First-principles data

Q: What does r2SCANh give for In<sub>3</sub>CuSb<sub>2</sub>Te<sub>2</sub> (space group P-4m2, tetragonal)?
A: The volume is 32.5 Å³ per atom.

Task: estimate the r2SCAN+rVV10 result for RbNbCl6 (space group C2/c).
Answer: density 3.05 g/cm³, energy above competing phases -42 meV/atom and cohesive energy 3.76 eV/atom

Task: estimate the DFT (r2SCAN) result for Zr<sub>3</sub>Mg(310) (space group Pm-3n, cubic).
Answer: surface energy 1.63 J/m²

Q: What does DFT (r2SCAN) give for RhTaSi (space group Pnma, orthorhombic)?
A: The phonon-limited resistivity at 300 K along the best direction in r2SCAN is 43.47 μΩ cm.

Task: estimate the hybrid DFT (HSE06) result for FeAg<sub>2</sub>GeS<sub>4</sub> (space group Pmn2<sub>1</sub>, orthorhombic).
Answer: calculated least direct gap 2.17 eV

Task: estimate the DFT (r2SCAN) result for Ga<sub>3</sub>ZnCa<sub>2</sub> (space group P-6m2, hexagonal).
Answer: volume 21.7 Å³ per atom

Task: estimate the a photodiode's simulation (drift-diffusion, with HSE06's gap and AMSET on r2SCAN's bands) result for Y2ScN3 (space group P-3m1).
Answer: quantum efficiency at 355 nm 100 %

Q: What does Boltzmann equation in PET-OMat, on a structure that the potential relaxed and DFT didn't give for Nd<sub>2</sub>SnTe (space group I4<sub>1</sub>/amd) (temperature: 300) (remark: without scattering by electrons; metallic, and in good metals electrons carry most of the heat; the lattice part leaves out scattering by electrons, so may be too high)?
A: The mean lattice thermal conductivity at 300 K by the Boltzmann equation in a learned potential is 17.75 W/(m K), the lattice thermal conductivity in its best direction at 300 K by the Boltzmann equation in a learned potential is 19.65 W/(m K), the lattice thermal conductivity in its worst direction at 300 K by the Boltzmann equation in a learned potential is 13.95 W/(m K), the ratio of the best direction's lattice thermal conductivity to the worst's at 300 K by the Boltzmann equation in a learned potential is 1.41, the mean lattice thermal conductivity with one isotope of each element at 300 K by the Boltzmann equation in a learned potential is 18.78 W/(m K) and the lattice thermal conductivity along a at 300 K by the Boltzmann equation in a learned potential is 19.65 W/(m K).

Task: estimate the AMSET without the carriers' screening of phonons (r2SCAN's bands fitted to HSE06's, with spin-orbit coupling) result for Sc<sub>2</sub>SeS<sub>2</sub> (space group Immm, orthorhombic).
Answer: mobility of electrons at 600 K by AMSET 18 cm²/(V s), peak power factor with electrons at 600 K by AMSET 15.5 μW/(cm K²), Seebeck coefficient with 10¹⁹ electrons per cm³ at 600 K by AMSET -351 μV/K, peak figure of merit with electrons at 600 K for an assumed lattice 0.40, mobility of electrons at 600 K by AMSET along the second-best axis 13 cm²/(V s) and rate at which polar phonons scatter electrons in the pure crystal at 600 K 170.3 per ps

Task: estimate the DFT (r2SCAN) result for Sn<sub>2</sub>InTe<sub>3</sub> (space group P-3m1, trigonal).
Answer: density 6.46 g/cm³, energy above competing phases 44 meV/atom, cohesive energy 2.91 eV/atom and states at Fermi level 0.36 per eV per atom

Task: estimate the DFT (r2SCAN) result for HfTi2Al5 (space group I4/mmm).
Answer: volume 16.4 Å³ per atom

Task: estimate the DFT (r2SCAN) result for A15 PtNb<sub>3</sub>.
Answer: energy of formation -0.46 eV per atom

Task: estimate the DFT (r2SCAN) result for Au<sub>3</sub>Ag<sub>5</sub>(110) (space group Cmmm, orthorhombic).
Answer: surface energy 1.07 J/m²

Q: What does r2SCAN+U+rVV10 give for the (001) surface of Rb3Mn2Cl7 (space group I4/mmm)?
A: The ionization potential is 5.72 eV.

Q: What does r2SCANh give for CuTi<sub>2</sub>O<sub>10</sub>P<sub>2</sub> (space group P2<sub>1</sub>/c, monoclinic)?
A: The calculated band gap is 2.98 eV.

Q: What does DFT (r2SCAN) give for Y<sub>5</sub>Si<sub>2</sub>Sb<sub>2</sub> (space group Cmce, orthorhombic)?
A: The shear modulus is 39 GPa and the Young's modulus is 97 GPa.

As measured, SnTe (Fm-3m) has a density of 6.45 g/cm³ (298 K) and a cohesive energy of 2.94 eV per atom (heats of formation).
Task: estimate the DFT (r2SCAN) result for cubic SnTe.
Answer: density 6.33 g/cm³, energy above competing phases -31 meV/atom and cohesive energy 3.03 eV/atom

Q: What does DFT (PBEsol) give for Pd8In2As (space group P4/mmm)?
A: The resistivity at 300 K is 11.8 μΩ cm.

Task: estimate the r2SCAN+rVV10, for the best-conducting or the mean polarisation result for 1T-NbTe2 (space group P-3m1) (remark: above a zero of ε1 at 0.92 eV that is too damped to count).
Answer: energy of the lowest plasmon for the best-conducting or the mean polarisation 18.26 eV

Task: estimate the DFT (r2SCAN) result for Ca<sub>5</sub>Si<sub>2</sub>Bi (space group I4/mcm, tetragonal).
Answer: density 3.40 g/cm³, energy above competing phases -32 meV/atom, cohesive energy 3.51 eV/atom and states at Fermi level 0.08 per eV per atom

Q: What does DFT (r2SCAN) give for Al<sub>6</sub>Ge<sub>5</sub>(10-11) (space group R-3c, rhombohedral)?
A: The surface energy is 0.90 J/m².

Task: estimate the DFT (r2SCAN) result for eta-carbide-type Co<sub>3</sub>W<sub>3</sub>N.
Answer: bulk modulus 298 GPa

Experiment gives PtTe2 (P-3m1) a plasma energy of 3.43 eV (in the basal plane, at 10 K, from infrared reflectivity, on a single crystal).
Q: What does r2SCAN, from the Fermi surface give for PtTe<sub>2</sub> (space group P-3m1, trigonal)?
A: The mean plasma frequency is 4.34 eV.

Task: estimate the r2SCAN+rVV10 result for ordered HgSe<sub>0.8</sub>S<sub>0.2</sub> (space group P3m1, trigonal).
Answer: net moment 0.00 μB per atom